First-principles data

| crystal | symmetry | system | functional | remark | result | measured |
|---|---|---|---|---|---|---|
| tetragonal CdZnO₂ | I4₁/amd | - | DFT (PBEsol) | without LO-TO splitting | highest-frequency Γ mode without LO–TO splitting 464 cm^-1 | - |
| L12 Pt3Ag | Pm-3m | +1.6% biaxial strain in the (001) plane | DFT (LDA) | - | volume per atom 15.1 A^3/atom | unstrained Pt3Ag (Pm-3m): volume = 14.83 Å³/atom (diffraction) |
| tetragonal TaMoSi₂P₂ | P4mm | - | DFT (r2SCAN) | - | (ρλ)_c 30.86 10⁻¹⁶ Ω m² | - |
| tetragonal Ti₂RuZn | P4/mmm | +2% strain applied along the [001] axis | DFT (r2SCAN) | - | volume per atom 14.9 A^3/atom | - |
| rhombohedral MgHg₄S₄Se | R3m | +1.6% equibiaxial strain in (0001) | DFT (PBEsol) | without LO-TO splitting | highest-frequency Γ mode without LO–TO splitting 342 cm^-1 | - |
| AlBN2 | P-4m2 | at 7.5 GPa | DFT (r2SCAN) | - | volume per atom 7.8 A^3/atom | - |
| hexagonal RbLiTe | P6̄m2 | - | hybrid DFT (HSE06) | - | computed minimum vertical band gap 2.944 eV; directional harmonic mean hole mass ⟨1/mh*⟩⁻¹ 0.756 m0 | - |
| tetragonal Mn₄Pd₃Ni | P4/mmm | - | MACE-MPA-0 (machine-learned potential) | - | formation energy per atom -0.19 eV/atom | - |
| monoclinic K₃NaSe₄O₁₀ | Pm | - | DSH | - | computed minimum vertical band gap 4.689 eV | - |
| tetragonal MoIr | P4/mmm | - | DFT (r2SCAN) | - | lowest ω_opt(Γ) (< 0 if imaginary) 137.5 cm^-1 | - |
| tetragonal TiGeO₄ | I4̄m2 | -1.2% equibiaxial strain in (001) | rigid-ion Morse (force field) | - | volume per atom 10.7 A^3/atom | - |
| MnAlGe | I4mm | on the lattice of MnAlSi | DFT (LDA) | without LO-TO splitting | highest-frequency Γ mode without LO–TO splitting 437 cm^-1 | - |
| trigonal Pt₂S₃Te | P3m1 | -1.5% equibiaxial strain in (0001) | LDA+SOC | - | computed band gap 0.00 eV | - |
| tetragonal MgMo₂Rh₃ | P4/mmm | - | r²SCAN+SOC | - | computed band gap 0.00 eV | - |
| hexagonal MgZrAg | P6₃/mmc | - | PET-MAD-S 1.6 (machine-learned potential) | - | incompressibility 78 GPa | - |
| tetragonal Pb₂CdSnTe₄ | P4mm | -0.8% equibiaxial strain in (110) | DFT (r2SCAN) | - | lowest ω_opt(Γ) (< 0 if imaginary) -43.98 cm^-1 | - |
| Zr2CAs | R3m | on the lattice of Ti2CAs | DFT (PBEsol) | - | density of electronic states g(E) within roughly 0.2 eV on either side of the Fermi level 0.517 states/eV per atom; average vF 4.610 10⁵ m/s; isotropically averaged Drude plasma energy 5.099 eV; ab-plane unscreened plasma frequency 4.634 eV; c-axis Drude plasma frequency 5.921 eV; mean ρ0 × λ over crystal directions 9.907 10⁻¹⁶ Ω m² | - |
| chromatite (CaCrO₄) | - | at 2.5 GPa | revTPSS | - | computed minimum vertical band gap 2.308 eV | - |
| AlIrF6 | R-3 | - | DFT (PBEsol) | doubtful: two programs disagree under PBEsol | Poisson's ratio (Voigt–Reuss–Hill average) 0.175 | - |
| orthorhombic ZrTiNi₆ | Cmmm | - | hybrid DFT (HSE06) | without LO-TO splitting | highest-frequency Γ mode without LO–TO splitting 257 cm^-1 | - |
| Ta4WRu | P4/mmm | - | DFT (PBEsol) | - | incompressibility 249 GPa | - |
| rhombohedral KAuCl₂ | R3̄m | - | DFT (LDA) | - | volume per atom 34.0 A^3/atom | - |
| rhombohedral CdHgZn₅S₇ | R3m | - | hybrid DFT (HSE06) | - | me* 0.19 m0 | - |
| rhombohedral Zr₂Ir₃Cd₂ | R3̄m | -2.4% strain applied along the [11̄00] axis | PET-OMat-S (machine-learned potential) | without LO-TO splitting | highest-frequency Γ mode without LO–TO splitting 203 cm^-1 | - |
| Ag2ZnSiS4 | Pmn21 | - | DFT (PBEsol) | - | volume per atom 20.1 A^3/atom | - |
| RaAgSF | P4/nmm | - | DFT (PBEsol) | - | Debye characteristic temperature from elastic data 222.8 K | - |
| trigonal Rb₂O | P3̄m1 | - | DFT (PBEsol) | - | energy per atom referenced to the Fm3̄m structure 19.43 meV/atom | - |
| PdPtBr6 | R-3 | - | SOGGA | doubtful: a missing or small moment may come from starting with too little spin, or none | formation energy per atom -0.37 eV/atom | - |
| monoclinic In₄Al₂NP₅ | Pm | - | GFN1-xTB (tight binding) | - | volume per atom 23.0 A^3/atom | - |
| tetragonal InGaAl₂Sb₄ | P4̄2m | - | DFT (r2SCAN) | - | formation energy per atom -0.24 eV/atom | - |
| rhombohedral PdGaO₂ | R3̄m | - | DFT (r2SCAN) | - | cell parameter a 2.928 Å; lattice parameter c 18.22 Å; crystallographic density Dx 7.666 g cm⁻³; average nearest-neighbor distance 1.984 Å; mean interatomic distance between gallium and its 6 nearest neighbouring atoms 1.971 Å | - |
| orthorhombic Mg₃ZnO₄ | Imm2 | at 4 GPa | mBJ | - | computed minimum vertical band gap 4.909 eV | - |